Simulation summary

## Bi2(SeO3)2(SeO4) (space group C2/c)
DFT-r2SCAN results
elongation of the equilibrium morphology: 1.69
flatness of the Wulff polyhedron: 1.11
percentage of total facet area from the dominant form in the equilibrium morphology: 33 %
area-weighted mean surface energy from the Wulff construction: 0.32 J m⁻²
E_f of a 5 nm nanoparticle: -0.971 eV/atom
Wadell sphericity of the Wulff polyhedron: 0.88

## Ba15GdSc16O39N (space group Pm)
a learned potential, on a structure that the potential relaxed and DFT didn't results
mean atomic volume of the structure optimised with a machine-learned potential and not with DFT: 15.34 Å³ per atom
MLFF formation energy E_form of the MLFF-optimised structure without DFT re-optimisation: -3.468 eV/atom
energy relative to competing phases from a machine-learning potential, on a geometry optimized with the potential but not with DFT: 53 meV atom⁻¹

## In2Al4AsP5 (space group Cm)
r2SCAN+rVV10 results
shear modulus of elasticity: 43 GPa
Young's modulus E: 109 GPa

## CrTe7O16 (space group P1), (001) surface
DFT-r2SCAN results
remark: may be polar
surface energy σ: 0.6 J m⁻²

## Mg11PtW12O48 (space group P2)
r2SCANh results
calculated SOC-corrected band gap: 1.74 eV
ρ_calc: 7.25 g/cm³
formation energy with respect to competing phases: 25 meV atom⁻¹

## LiCuMgSnS4 (space group I-4), (123) surface
DFT-r2SCAN results
remark: may be polar
surface energy σ: 0.7 J m⁻²

## Sr9Lu3ScGa2O18 (space group P-3c1)
DFT-r2SCAN results
bulk elastic modulus: 113 GPa

## BiSbO3 (space group Imma)
DFT-r2SCAN results
shear modulus of elasticity: 16 GPa
Young's modulus E: 39 GPa

## K2ZnZrSe4 (space group C2/m)
r2SCAN+rVV10 results
formation energy: -1.4 eV/atom

## RuPtBi6 (space group Pmn2_1)
DFT-r2SCAN results
formation energy: 0.0 eV/atom

## YVRu2 (space group Fm-3m)
DFT-r2SCAN results
magnetization M: 0.0 μB/atom

## Ta3N5 (space group Cmcm), (110)-oriented surface
r2SCAN+rVV10 results
VBM depth below vacuum: 5.7 eV
experiment: Ta3N5 (orthorhombic, Cmcm): ionisation energy 6.2 eV (nanostructure, UPS)

## NiRuP (space group P-62m)
DFT-r2SCAN results
remark: the magnetic order is undecided
magnetization M: 0.0 μB/atom

## Pd5Au3InSn (space group C2/m)
DFT-r2SCAN results
shear modulus of elasticity: 47 GPa
Young's modulus E: 129 GPa

## Mn2Pt2SbSe (space group P-4m2)
DFT-r2SCAN results
ρ_calc: 9.91 g/cm³
formation energy with respect to competing phases: 225 meV atom⁻¹
cohesion energy: 4.31 eV/atom
DOS(EF): 0.20 per eV per atom

## HfGeSe (space group P4/nmm)
r2SCAN+rVV10 results
average volume per atom: 19 Å³ per atom
experiment: volume 18.61 Å³/atom (diffraction)

## BiW2O7 (space group I4/mmm)
r2SCAN+rVV10 results
magnetization M: 0.0 μB/atom

## Nb6O (space group C2/m)
DFT-r2SCAN results
magnetization M: 0.0 μB/atom

## VSbO5 (space group P2_1/m)
r2SCAN+rVV10 results
bulk elastic modulus: 68 GPa

## Be4AlC2N (space group P3m1)
DFT-r2SCAN results
formation energy: -0.6 eV/atom

## W16Mo15Ga (space group Immm)
DFT-r2SCAN results
magnetization M: 0.0 μB/atom

## RbCu9Sn4 (space group R-3m)
r2SCAN+rVV10 results
shear modulus of elasticity: 20 GPa
Young's modulus E: 54 GPa

## Nb4Rh17Te4 (space group C222)
DFT-r2SCAN results
bulk elastic modulus: 115 GPa

## Sr2RhTaO6 (space group P2_1/c)
DFT-r2SCAN results
magnetization M: 0.0 μB/atom